| crystal | symmetry | system | theory | remark | theoretical E_gap [eV] | expt. |
|---|---|---|---|---|---|---|
| Al2TaTi3N2 | P3m1 | - | WC | - | 0.00 | - |
| BaCdO2 | R-3m | - | HSE06 hybrid DFT | - | 2.96 | - |
| zinc-blende HgSe | F-43m | -1.5% uniaxial strain along [111], other dimensions held | N12 | - | 0.00 | unstrained HgSe (F-43m): band gap = 0.0 eV (zero-gap material) |
| La3RuZn2 | P4/mmm | -1.6% biaxial strain in the (001) plane | HSE06 hybrid DFT | - | 0.00 | - |
| Hf3S2Se3Te | P3m1 | (0001)-plane biaxial strain: -2.4%, cell clamped out of plane | HSE06+D3(BJ) | - | 0.00 | - |
| Cu3Si2 | C2/m | lattice parameters set to Cu3Ga2 values | HSE06 hybrid DFT | - | 0.00 | - |
| La2Ga2O2Se3S | Pmc21 | - | DFT (PBEsol) | - | 1.60 | - |
| Al2Ga4As5P | Cm | - | HSE06 hybrid DFT | - | 1.85 | - |
| mercuric bromide | P3m1 | - | DD-r2SCANH | - | 3.32 | HgBr2 (Cmc21): optical gap = 3.6 eV (from a Tauc plot, at an unstated temperature, by diffuse reflectance) |
| MoVC | P31m | - | HSE12 | - | 0.00 | MoVC (hexagonal): band gap = 0 eV (a metal, no gap) |
| LiNa3Cs2AsP | Pm | - | HSE06 hybrid DFT | - | 0.93 | - |
| CsSbO2 | C2/c | lattice parameters set to RbSbO2 values | optB88-vdW | - | 2.41 | - |
| antiperovskite SnSr3O | - | - | r2SCAN meta-GGA | doubtful: the gap is so narrow that the bands may be crossed or inverted | 0.05 | - |
| Lu2N | R-3m | - | vdW-DF-cx | - | 0.00 | - |
| scheelite-type calcium molybdate | - | ε_biax = +3% in the (110) plane | v2-sregTM | - | 3.50 | unstrained CaMoO4 (I41/a): band gap = 4.76 eV (single crystal, optical absorption edge) |
| L21 AlRu2Nb | - | under uniaxial strain of -0.8% in the [001] direction | HSE06 hybrid DFT | doubtful | 0.24 | - |
| Hf3S3SeTe2 | P31m | strained +3.38% in shear between [11-20] and [0001] | HSE06+D3(BJ) | - | 0.47 | - |
| Rb2Mg2PBi | P4mm | on the lattice of K2Mg2PBi | HSE06 hybrid DFT | - | 1.51 | - |
| W2BiCuO8 | P1 | ε_biax = +1% in the (001) plane | DD-r2SCANH | - | 2.50 | unstrained W2BiCuO8 (P1): band gap = 1.97 eV (powder, band-edge photoluminescence) |
| TlCuI4 | I-4 | - | TPSSh | - | 1.05 | - |
| Ag2Ti | Cmcm | lattice parameters set to TiCu2 values | HSE06 hybrid DFT | - | 0.00 | - |
| MgRuIn | Pmmm | - | HSE06 hybrid DFT | - | 0.00 | - |
| IrGeSe4 | P-1 | - | r2SCAN+D3(BJ) | - | 0.00 | - |
| InBNAs | Amm2 | - | rev-vdW-DF2 | - | 0.75 | - |
| tetragonal scheelite BiVO4 | I41/a | - | HSE06 hybrid DFT | - | 3.29 | - |
| OsLaSi3 | I4mm | ε_biax = -3% in the (001) plane | optB88-vdW | - | 0.00 | - |
| PtRhLaCa | Amm2 | - | WC | - | 0.00 | - |
| Ca4AsSe2Cl | I4/mmm | - | PBE0 | - | 2.99 | - |
| Al3CuAs2Se2 | P-4m2 | - | LC-ωPBE | - | 6.71 | - |
| Y4CS2 | Cmmm | - | HSE06 hybrid DFT | - | 0.00 | - |
| GaAgBr2I2 | P1 | - | HSE06 hybrid DFT | - | 3.69 | - |
| GaCu3Ca2 | Cm | - | PBEsol+D3(BJ) | - | 0.00 | - |